First-principles data

DFT (PBEsol) run on InAl4Sb4P in Cm (remark: without LO-TO splitting) finished: highest-frequency Γ mode without LO–TO splitting = 392 1/cm
DFT-LDA run on LiBiTe2 in R-3m finished: CBM effective mass = 0.14 m0
DFT-LDA run on KRb3In4Pb2Sn2 in I4mm (remark: doubtful: it includes the strain energy of another functional's geometry) finished: formation energy per atom = -0.24 eV/atom
hybrid DFT (HSE06) run on Y5Te in P4/mmm finished: average DOS within approximately ±0.2 eV of the Fermi level = 1.305 states/eV per atom
DFT (PBEsol) run on CsBaF3 in R3c (remark: without LO-TO splitting) finished: highest-frequency Γ mode without LO–TO splitting = 373 1/cm
AM05 run on TiHg in P4/nmm finished: V/N = 18.5 Å^3/atom; vs experimental value: TiHg (P4/mmm): volume = 18.29 Å³/atom (diffraction)
GW (G0W0@PBE) run on AlP in P42/mnm, -3% biaxial strain in the (100) plane finished: theoretical band gap = 2.49 eV; vs experimental value: unstrained AlP (F-43m): band gap = 2.45 eV (300 K, indirect)
DFT (r2SCAN) run on InPO4 in Cmmm, +3.6% shear strain between [010] and [100] (remark: doubtful: two programs disagree under PBEsol) finished: frequency of the lowest Γ-point optical mode (negative values denote imaginary frequencies) = -138.5 1/cm
DFT (PBEsol) run on MgPt5 in Cmmm finished: average DOS within approximately ±0.2 eV of the Fermi level = 0.825 states/eV per atom, modulus of rigidity (Hill average) = 94.73 GPa, modulus of elasticity (Hill average) = 250.6 GPa, Voigt-Reuss-Hill Poisson ratio ν_VRH = 0.323, longitudinal acoustic velocity (polycrystalline average) = 4.423 km/s, transverse sound velocity v_t of the polycrystalline aggregate = 2.264 km/s
r²SCAN+rVV10+SOC run on Ba2MgTe2Cl2 in I4/mmm finished: CBM effective mass = 0.52 m0
MACE-MPA-0+D3(BJ) (machine-learned potential) run on Mg2Zn3Se3S2 in Cm finished: modulus of rigidity (Hill average) = 22.77 GPa, modulus of elasticity (Hill average) = 60.91 GPa, highest zone-center phonon frequency of the computed cell = 346.0 1/cm, Voigt-Reuss-Hill Poisson ratio ν_VRH = 0.337, longitudinal acoustic velocity (polycrystalline average) = 4.817 km/s, transverse sound velocity v_t of the polycrystalline aggregate = 2.386 km/s
PET-OMat-S+D3(BJ) (machine-learned potential) run on AgHSe in Aem2, +3% biaxial strain in the (100) plane finished: frequency of the lowest Γ-point optical mode (negative values denote imaginary frequencies) = 48.55 1/cm
AM05 run on CsRbNa2Ti2O6 in Amm2 finished: theoretical band gap = 3.49 eV
TM run on Hf2ZrTiSi2 in Fmm2 finished: formation energy per atom = -0.83 eV/atom
DFT (r2SCAN) run on L12 CrNi3 in Pm-3m, -1% uniaxial strain along [001] finished: theoretical band gap = 0.00 eV
DFT (PBEsol) run on ZrSiO4 in P63mc (remark: without LO-TO splitting) finished: highest-frequency Γ mode without LO–TO splitting = 1102 1/cm; vs experimental value: ZrSiO4 (zircon, tetragonal, I41/amd): highest zone-centre phonon = 1008 cm⁻¹ (Raman spectroscopy)